Simulation summary

- GaInN₂ in R3̄m, #166: DFT (PBEsol) calculated min. direct gap 0.613 eV [lab value: In0.5Ga0.5N (alloy, wurtzite, P63mc): band gap = 1.75 eV (film, 295 K, optical absorption)]
- Heusler InCu₂Sc in Fm3̄m, #225: DFT (PBEsol) N(E) within ~0.2 eV of E_F 0.362 states/eV per atom, Fermi velocity averaged over the Fermi surface 6.084 10⁵ m/s, Hill shear modulus 51.47 GPa, polycrystalline Young's modulus (Hill) 133.8 GPa, c11 146.9 GPa, c12 93.55 GPa
- ScInN2 in R-3m, +2.4% biaxial strain in the (10-10) plane, other dimensions held: DFT (r2SCAN) calculated electronic band gap 2.15 eV
- AlRu₃ in Immm, #71: DFT (PBEsol) calculated electronic band gap 0.00 eV
- carobbiite (KF): GW (G0W0 from PBE) calculated electronic band gap 9.86 eV [lab value: band gap = 11.0 eV]
- rhombohedral NbKO₃ in R3m, #160, at 4 GPa: DFT (PBEsol) (remark: without LO-TO splitting) highest phonon wavenumber at q = 0 (without LO–TO splitting) 567 cm^-1 [lab value: NbKO3 (R3m) at ambient pressure: highest zone-centre phonon = 600 cm⁻¹ (A1(TO) frequency)]
- diamond (C), (001) biaxial strain, ε = -1.6%: DFT (PBEsol) volumetric mass density 3.647 g/cm^3, ⟨d_NN⟩ 1.526 Å, shortest C–X distance (X in the first shell) 1.526 Å, longest C–neighbour distance in the first coordination sphere 1.526 Å, lattice strain Δd/d_0 of the (001) planes 0.429 % [lab value: unstrained C (diamond (bort), Fd-3m): density = 3.5 g/cm³]
- B₃Sb₂As in Imm2, #44: PET-OMAD-S (machine-learned potential) bulk modulus K 108 GPa
- Pd2AuAgSn in P3m1: r2SCAN+SOC N(E) within ~0.2 eV of E_F 0.396 states/eV per atom
- α-Ti in P63/mmc, at 4.5 GPa: DFT (r2SCAN) V/N 16.7 Å³ per atom [lab value: Ti (P63/mmc) at ambient pressure: volume = 17.66 Å³/atom (diffraction)]
- L12 Pt₃Sc in Pm3̄m, #221, [001] axis strained by +4.5%, remaining dimensions unchanged: DFT (PBEsol) electrical resistivity at 300 K 19.6 μΩ cm
- hexagonal ZnS, (0001) in-plane biaxial strain of +1.6%, no out-of-plane cell relaxation: DFT (PBE) E(ε) − E(0) 4.961 meV per atom, average in-plane normal stress (+ tensile, − compressive) 2.479 GPa
- 2H-Ag, hexagonal close-packed starting structure: DFT (PBEsol) volumetric mass density 10.75 g/cm^3, ⟨d_NN⟩ 2.850 Å, unit cell dimension a 2.850 Å, lattice parameter c 4.738 Å, shortest interatomic distance involving Ag 2.850 Å [lab value: a = 2.93, c = 4.79 Å (diffraction); Ag (phase not stated): density = 10.5 g/cm³ (293 K, cubic)]
- γ-CuI in F4̄3m, #216: DFT (PBEsol) bulk modulus K 49 GPa [lab value: bulk modulus = 36.6 GPa (powder, high-pressure neutron diffraction)]
- WHfC in P3m1, #156: DFT (PBEsol) (remark: doubtful) electrical resistivity at 300 K 89.8 μΩ cm
- CaO, at 20 GPa: PBE+D3(BJ) calculated min. direct gap 3.866 eV [lab value: CaO (NaCl structure, Fm-3m) at ambient pressure: smallest direct gap = 6.88 eV (2 K, at X)]
- Rh₂LaB₂C in I4/mmm, #139: DFT (PBEsol) ΔE_f -0.61 eV per atom
- Sn₆YLa in Fm3̄m, #225: DFT-LDA N(E) within ~0.4 eV of E_F 0.547 states/eV per atom, maximum phonon frequency at Γ (simulation cell) 163.6 cm^-1
- GaN, (0001) biaxial strain, ε = -2.25%: PET-MAD-S 1.6 (machine-learned potential) E(ε) − E(0) 16.07 meV per atom, average in-plane normal stress (+ tensile, − compressive) -10.43 GPa
- YLi2B2C in I4/mmm: DFT (r2SCAN) (remark: without LO-TO splitting) highest phonon wavenumber at q = 0 (without LO–TO splitting) 1410 cm^-1
- Al₂InP₃ in P3m1, #156, using the GaAl₂P₃ cell parameters: PBEsol+D3(BJ) calculated min. direct gap 2.190 eV
- AuCs in Pm3̄m, #221, (001) biaxial strain, ε = -1%: PBEsol on HSE06 bands with spin–orbit coupling directionally averaged electron mobility at room temperature 177.6 cm² V⁻¹ s⁻¹, mean electron mobility in the plane of strain at room temperature 169.7 cm² V⁻¹ s⁻¹, out-of-plane electron mobility at room temperature under in-plane strain 193.3 cm² V⁻¹ s⁻¹, p-type carrier mobility at room temperature (orientational average) 428.7 cm² V⁻¹ s⁻¹, hole mobility at room temperature averaged over directions in the strained plane 434.4 cm² V⁻¹ s⁻¹, hole mobility perpendicular to the strained plane at room temperature 417.5 cm² V⁻¹ s⁻¹
- SnGe₃O₈ in Immm, #71: DFT (PBE) excess enthalpy over a mechanical mixture of P42/mnm SnO₂ and P42/mnm GeO₂ 34.82 meV per atom
- AlGaN2 in R-3m, on the lattice of ScGaN2: DFT (PBEsol) hole effective mass (harmonic mean over directions) 0.766 m0